First-principles data

Tl2Hf7N6 (P-3m1) / DFT (r2SCAN) / E_f: -1.5 eV per atom
AgVMoTeO8 (P2/c) / DFT (r2SCAN) / E_f: -1.7 eV per atom
KBaZrSbO6 (P4/mmm) / DFT (r2SCAN) / E_f: -2.7 eV per atom
Na2PtO2 (Immm) / DFT (r2SCAN) / E_f: -1.2 eV per atom
K2PbSnBr2Cl4 (P2_1/c) / r2SCAN+rVV10 / E_f: -1.6 eV per atom
NaCaZrTaO6 (P2_1) / DFT (r2SCAN) / E_f: -3.3 eV per atom
Sc3Ru4Al12 (P63/mmc) / DFT (r2SCAN) / E_f: -0.7 eV per atom
CaMg2Te3 (Pnnm) / r2SCAN+rVV10 / E_f: -1.3 eV per atom
bismuth oxide (P4_2/nmc) / DFT (r2SCAN) / E_f: -1.3 eV per atom [measured: Bi2O3 (P21/c): formation enthalpy = -577 kJ/mol, or -1.196 eV/atom (298 K)]
Mn3Fe3Ge2 (P-6m2) / DFT (r2SCAN) / E_f: 0.0 eV per atom
ScCo3B (Pm-3m) / DFT (r2SCAN) / E_f: -0.3 eV per atom
LiInSiO4 olivine / DFT (r2SCAN) / E_f: -2.5 eV per atom
SrPdO3 (C2/c) / DFT (r2SCAN) / E_f: -1.6 eV per atom
Ta4GaC3 (P6_3/mmc) / DFT (r2SCAN) / E_f: -0.7 eV per atom
Ag2AuSc3O6 (P-3m1) / DFT (r2SCAN) / E_f: -2.5 eV per atom
silicon disulfide (P-3c1) / r2SCAN+D4 / E_f: -0.6 eV per atom [measured: SiS2 (Ibam): formation enthalpy = -250.6 kJ/mol, or -0.8658 eV/atom (298 K)]
iron monoaluminide (Imma) / DFT (r2SCAN) / E_f: -0.2 eV per atom [measured: FeAl (Pm-3m): formation enthalpy = -50 kJ/mol, or -0.26 eV/atom (thermochemical measurement)]
Cu2CdGeTe4 (I-42m) / HSE06+D3 / E_f: -0.2 eV per atom
PbSbTeSeI (Pnma) / r2SCAN+rVV10 / E_f: -0.4 eV per atom
Zn8Ti12N9 (P-1) / DFT (r2SCAN) / E_f: -1.3 eV per atom
strontium gallium tantalate (I4/m) / DFT (r2SCAN) / E_f: -3.1 eV per atom
CaLu2Te4 (R-3m) / r2SCAN+rVV10 / E_f: -1.6 eV per atom
Ag2Cd2InV3O12 (C2), no spin / DFT (r2SCAN) / E_f: -1.9 eV per atom
CuAl (P2/m) / DFT (r2SCAN) / E_f: -0.2 eV per atom [measured: CuAl (C2/m): formation enthalpy = -9.8 kcal/mol (298 K)]